Calculated properties

According to DFT (PBEsol), Tl2In2IClBr2 (space group P4mm) has a computed electronic band gap of 1.43 eV.

At the r2SCAN meta-GGA level, Al3GaO6 (space group Cm) shows a computed electronic band gap of 4.76 eV. As measured, Al3GaO6 (alloy, R-3c) has a band gap of 7.88 eV (film, XPS energy-loss onset).

According to HSE06 hybrid DFT, RuFe3Si4 (space group R3) (-0.5% biaxial strain in the (0001) plane) (remark: doubtful: the k-points may have missed a band edge, or a crossing of bands) has a computed electronic band gap of 1.21 eV.

At the WC level, CdHgSe2 (space group P-4m2) (-1% biaxial strain in the (001) plane) shows a computed electronic band gap of 0.00 eV.

According to HSE06 hybrid DFT, titanium dioxide (TiO2) (space group P3_121) has a computed electronic band gap of 4.88 eV. Experimentally, TiO2 (phase not stated) has a band gap of 3.0 eV (298 K).

At the HSE06@PBE level, Li2O (space group Fm-3m) (at 4.5 GPa) shows a computed electronic band gap of 6.78 eV. In the lab, Li2O (Fm-3m) at ambient pressure shows a band gap of 8.0 eV (single crystal).

At the r2SCAN meta-GGA level, BaPbHf2O6 (space group P4/mmm) (-1.6% biaxial strain in the (001) plane) shows a computed electronic band gap of 3.98 eV.

At the r²SCAN+rVV10 level, CdSc2O4 (space group R3m) shows a computed electronic band gap of 3.52 eV.

According to r2SCAN meta-GGA, LiBiS2 (space group R-3m) has a computed electronic band gap of 1.76 eV.

At the HSE06@PBE level, cubic perovskite CaSnO3 (space group Pm-3m) shows a computed electronic band gap of 3.06 eV. In experiments on CaSnO3 (perovskite, Pnma), the optical gap is 4.44 eV.

According to AM05, Ru2PtNiGe4 (space group Pm) (+1.6% biaxial strain in the (001) plane, other dimensions held) has a computed electronic band gap of 0.00 eV.

At the DFT-LDA level, Y2InGaO6 (space group P-6m2) (at 6 GPa) shows a computed electronic band gap of 2.51 eV.

At the DFT-LDA level, Mn2AuAl (space group Pmmm) (+0.75% biaxial strain in the (001) plane) shows a computed electronic band gap of 0.00 eV.

According to WC, strontium hafnate (SrHfO3) (space group I4/mcm) (on the lattice of SrRuO3) has a computed electronic band gap of 4.26 eV. Experiment gives unstrained SrHfO3 (cubic perovskite, Pm-3m) a band gap of 6.1 eV.

According to DFT (PBEsol), Cs2Ge2Cl3Br3 (space group P4mm) has a computed electronic band gap of 0.47 eV.

According to DFT (PBEsol), Zr3Fe4Sb2 (space group P-62m) (at 1.5 GPa) has a computed electronic band gap of 0.00 eV.